Simulation summary

Co2Cr4CAs in P-3m1 by HSE → average volume per atom 10.7 A^3/atom
L11 CuPt by r²SCAN → calculated E_g 0.00 eV
Hg4Cd2Se3S3 in P1 by WC (remark: doubtful: it includes the strain energy of another functional's geometry) → E_f -0.38 eV per atom
wurtzstannite CZTS, -2.4% biaxial strain in the (010) plane by SevenNet-l3i5 (machine-learned potential) → average volume per atom 19.9 A^3/atom; vs lab value: unstrained Cu2ZnSnS4 (I-4): volume = 20.02 Å³/atom (293 K, diffraction)
Co3Sr2BaO6 in C2 by r²SCAN → total magnetic moment per atom 0.75 μ_B/atom
ZrNaPO5 in C2/c, +3.6% biaxial strain in the (001) plane, other dimensions held by HSE06+BSE → exciton binding energy (lowest direct state) 1.442 eV, lowest bright exciton energy 4.743 eV, onset of the high-absorption region (α ≥ 10/μm) 4.618 eV, reflectance at 589 nm 9.638 %, refractive index n (λ = 589 nm) 1.901
Ta3VO8 in I-42m by r²SCAN → mass density 9.580 g/cm3, average nearest-neighbour interatomic distance 1.977 angstrom, lattice parameter a 4.943 angstrom, lattice constant c 10.24 angstrom, average distance from the V site to its 8 nearest neighbors 2.195 angstrom
Tl2AuAgTe8 in P-1 by EV93 → calculated E_g 0.00 eV
SnPb4S5 in R-3m by r²SCAN → lattice parameter a 4.202 angstrom, lattice constant c 51.47 angstrom, mass density 7.011 g/cm3, average nearest-neighbour interatomic distance 2.964 angstrom, distance from lead to the closest atom in its first coordination shell 2.981 angstrom, largest Pb–ligand distance in the first coordination shell 2.989 angstrom
In3CdCo4 in P4/mmm by PET-OMat-S (machine-learned potential) → lowest zone-center optical phonon frequency (negative if imaginary) 71.28 1/cm
Al3Ru4Mo in Cmmm, Cmmm order with 33% unlike pairs by r²SCAN → mass density 8.821 g/cm3, average nearest-neighbour interatomic distance 2.600 angstrom
RuNiIr6 in Cmmm by r²SCAN → lattice parameter a 5.389 angstrom, unit-cell parameter b 7.616 angstrom, lattice constant c 5.380 angstrom, mass density 19.75 g/cm3, average nearest-neighbour interatomic distance 2.684 angstrom, distance from ruthenium to the closest atom in its first coordination shell 2.690 angstrom
HgP2 in P63/mmc, +3% biaxial strain in the (0001) plane by HSE06+D3 → calculated E_g 0.60 eV
Pt2TaSe3Te3 in Cm, at 4 GPa by r2SCAN+D3(BJ)-ATM+SOC → near-Fermi-level density of states (DOS, window half-width ≈ 0.2 eV) 0.488 states/eV per atom
ordered Ga0.5Sc0.5N in P-3m1 by LDA (remark: doubtful: it includes the strain energy of another functional's geometry) → E_f -1.28 eV per atom
InRh6V in P4/mmm by r²SCAN → mass density 11.39 g/cm3, average nearest-neighbour interatomic distance 2.656 angstrom, lattice parameter a 3.839 angstrom, lattice constant c 7.744 angstrom, average distance from the Rh site to its 12 nearest neighbors 2.723 angstrom